DFT results

magnesium hafnium titanium nitride Mg2HfTiN4 (P2/m, No. 10)
functional: DFT-r2SCAN
cell length a: 5.354 angstrom
lattice parameter b: 3.097 angstrom
length of lattice vector c: 5.354 angstrom

Bi3ScSb2Te9 (P3m1, No. 156)
functional: M08-HX
theoretical maximum bandgap in the neighbourhood of the Fermi energy: 2.979 eV
theoretical HOMO-LUMO gap: 2.979 eV

nickel tungsten oxide NiWO4 (P2/c, No. 13), substitutional In impurity at the Ni site, 1 of 4 replaced
functional: DFT-PBEsol
remark: not the ground state
net magnetic moment of the simulation cell (spin only): 5 μB
largest local spin magnetic moment μ_spin: 1.405 μB

La5AuSn2 intermetallic (Pbam, No. 55), (100)-oriented surface, t_film = 12.1 Å
functional: DFT-PBEsol
WF: 2.5 eV

scandium indium nitride Sc4In3N7 (Immm, No. 71)
functional: DFT-HSE06
theoretical maximum bandgap in the neighbourhood of the Fermi energy: 2.591 eV
theoretical HOMO-LUMO gap: 2.591 eV

Ba3LaAg4 intermetallic (P4/mmm, No. 123), neutral interstitial La, 32-atom supercell, elemental reference states
functional: DFT-r2SCAN
defect formation energy: 2.0 eV

HfNi2ZnAl4 intermetallic (I4/mmm, No. 139), neutral antisite Ni on the Zn sublattice, 32-atom supercell, elemental reference states
functional: DFT-r2SCAN
defect formation energy: 0.4 eV

La6GeTe5 (C2/m), Cl substituting for Te (site 3 of 3), 1 in 15
functional: DFT-HSE06
N(E) within ~0.4 eV of E_F: 0.434 states/eV per atom

ScZrZn2 (Fm-3m)
functional: OFR2
remark: doubtful: it includes the strain energy of another functional's geometry
formation energy from the elements: -0.3 eV atom⁻¹

Mo6AgSe8 (R-3)
functional: r2SCAN-L
N(E) within ~0.4 eV of E_F: 0.571 states/eV per atom

Ag5Cu (P4/mmm), (110) surface, 8.1 Å film
functional: DFT-PBEsol
remark: doubtful
N(E) within ~0.2 eV of E_F: 0.308 states/eV per atom

AgSbS2 (001) (P2/c, No. 13), t_film = 5.4 Å
functional: SCAN
theoretical E_gap: 1.1 eV
experimental value: bulk AgSbS2 (miargyrite, monoclinic, Cc): band gap 1.72 eV (powder, diffuse reflectance spectroscopy)

HfTa5Ir10 (P2/m)
functional: SevenNet-0 (machine-learned potential)
VRH shear modulus G: 26.44 GPa
E_VRH: 76.91 GPa
ω_max(Γ) of the simulation cell: 147.4 1/cm
mixing enthalpy with respect to Pbam Hf3Ir5 and Pbam Ta3Ir5: 5.990 meV per atom
Poisson's ratio (Hill): 0.455
longitudinal sound speed in the polycrystalline material: 4.015 km s⁻¹

sodium strontium rhodium fluoride NaSrRhF6 (P312, No. 149)
functional: DFT-r2SCAN
cell length a: 5.508 angstrom
length of lattice vector c: 5.163 angstrom

barium palladium sulfide BaPdS2 (Cmcm, No. 63), (110)-oriented surface, t_film = 5.7 Å
functional: DFT-HSE06
E_vac − E_CBM: 2.4 eV

tantalum molybdenum chromium carbide Ta2Mo3CrC6 (P3m1, No. 156)
functional: r2SCAN+SOC
N(E) within ~0.4 eV of E_F: 0.425 states/eV per atom

platinum selenide PtSe (P42/m, No. 84), neutral antisite Se on the Pt sublattice (site 1 of 3), Se-rich environment, 32 atoms per supercell
functional: DFT-r2SCAN
defect formation energy: 0.7 eV

Hf2TaS5Te (P3m1)
functional: rev-vdW-DF2
N(E) within ~0.4 eV of E_F: 0.335 states/eV per atom

magnesium scandium chromium sulfide MgScCrS4 (Imma, No. 74), neutral antisite Cr on the Mg sublattice, 28-atom supercell
functional: LAK
net magnetic moment of the simulation cell (spin only): 16 μB
largest local spin magnetic moment μ_spin: 3.559 μB

In2GaP3 (P21), Zn substituting for Ga, 1 in 4
functional: DFT-r2SCAN
theoretical maximum bandgap in the neighbourhood of the Fermi energy: 1.273 eV
theoretical HOMO-LUMO gap: 0.000 eV

Co2NiAgAl4 intermetallic (Cmmm, No. 65), (100)-oriented surface, t_film = 15.1 Å
functional: DFT-HSE06
N(E) within ~0.2 eV of E_F: 0.287 states/eV per atom

ZnCdSeTe (010) (Cc, No. 9), t_film = 12.9 Å
functional: DFT-PBEsol
γ_surf: 0.3 J m-2

ScZrInGa intermetallic (P4mm, No. 99)
functional: DFT-HSE06
remark: doubtful: it includes the strain energy of another functional's geometry
formation energy from the elements: -0.5 eV atom⁻¹

Ba3Sr2Pt (Immm)
functional: v2-sregTM
N(E) within ~0.2 eV of E_F: 1.044 states/eV per atom